First-principles data

crystal, symmetry, functional, mean atomic volume [Å^3/atom], measured
Al3 As2 Ga1 Sb2, "Fmm2, #42", PET-OMat-S (machine-learned potential), 26.8, -
Ru (elemental ruthenium), -, MACE-MPA-0 (machine-learned potential), 13.9, volume 13.55 Å³/atom (diffraction)
ZnO (zinc monoxide), -, rigid-ion Morse (force field), 11.6, "volume 11.90 Å³/atom (293 K, diffraction)"
Ge3Si, C2/m, PBEsol, 22.1, -
PtNiGeSi, Pmn21, PET-OMat-S (machine-learned potential), 14.6, -
fcc scandium, -, r2SCAN, 25.2, volume 23.41 Å³/atom (diffraction)
rock-salt aluminium nitride, -, MS2, 8.3, AlN (P63mc): volume 10.43 Å³/atom (diffraction)
O5 Ta1 V1, "P2/m, #10", PET-OMat-S (machine-learned potential), 13.3, O5 Ta1 V1 (Pnma): volume 16.19 Å³/atom (diffraction)
Ga2 Ni1 Zn1, "P-3m1, #164", MACE-MPA-0 (machine-learned potential), 16.6, -
Ca1 Ga1 Pt1, "Pnma, #62", PET-OMat-S (machine-learned potential), 20.4, volume 20.14 Å³/atom (diffraction)
cubic cesium cadmium trichloride, -, PET-MAD-S 1.6 (machine-learned potential), 29.0, volume 28.12 Å³/atom (diffraction)
η-AuSn4, "Ccce, #68", PBE, 26.2, AuSn4 (Aea2): volume 24.84 Å³/atom (diffraction)
Au (gold), -, PBE+D3(BJ), 17.2, volume 16.96 Å³/atom (diffraction)
NiSnAs2, R3m, PBE, 23.5, -
Ga4 In2 S3 Se3, "Cm, #8", r2SCAN+D3(BJ), 24.6, -
orthorhombic strontium zirconium trioxide, "Pnma, #62", rigid-ion Morse (force field), 14.0, volume 13.79 Å³/atom (diffraction)